Computed values

| formula | space group | system | functional | remark | result | measured |
|---|---|---|---|---|---|---|
| Zr₂InN MAX phase | - | - | PET-OMat-S (machine-learned potential) | - | volume 17.7 Å³/atom | - |
| CdO | Fm-3m | (001) surface, 7.1 Å film | LDA | doubtful | work function 5.22 eV | - |
| hexagonal Sb₂Si₃S₉ | P6₃/m | - | DSH | - | calculated band gap 3.25 eV | - |
| triclinic PdNF | P-1 | sulfur atom occupying a fluorine lattice site, sublattice concentration 1/12 | HSE06 | - | density of states within about 0.4 eV of the Fermi level 0.115 states/eV per atom | - |
| HP-clinoenstatite magnesium metasilicate | - | hydrogen atom occupying an oxygen lattice site (4-fold site), sublattice concentration 1/24 | r2SCAN | doubtful: the cell isn't fully relaxed | net spin moment of the cell 1 μB; largest spin moment on one atom 0.132 μB | - |
| La2YSn | P4/mmm | Pb substituting for Sn, 25% Pb | r2SCAN | - | lattice constant a 4.864 Å; lattice constant c 5.216 Å; mean distance from the doped site to its 12 nearest neighbours 3.554 Å; change in volume per atom 0.467 % | - |
| rhombohedral W₅Mo₃(10-10) | R32 | film 8.2 angstroms in thickness | HSE06 | doubtful: it includes the strain energy of another functional's geometry | surface energy 3.82 J/m2 | - |
| tetragonal Ti₄NbAl₁₁ | P4mm | tantalum atom occupying a niobium lattice site, sublattice concentration 1/4 | r2SCAN+D3(BJ) | - | density of states within about 0.4 eV of the Fermi level 0.392 states/eV per atom | - |
| Ni4AuS8 | F-43m | neutral Ni-on-S antisite (4-fold site), 26-atom cell, from the pure elements | r2SCAN+rVV10 | - | defect formation energy 1.82 eV | - |
| tetragonal V₃S₂ | I4/mmm | 2D sheet, 1L | r2SCAN+D3(BJ) | doubtful | density of states within about 0.2 eV of the Fermi level 0.554 states/eV per atom | - |
| tetragonal Ti₂NbGe₂(100) | P4/mbm | film 6.8 angstroms in thickness | BEEF-vdW | - | work function 4.25 eV | - |
| tetragonal U₂BiN₂ | I4/mmm | - | r2SCAN | - | volume 19.4 Å³/atom | volume 19.37 Å³/atom (diffraction) |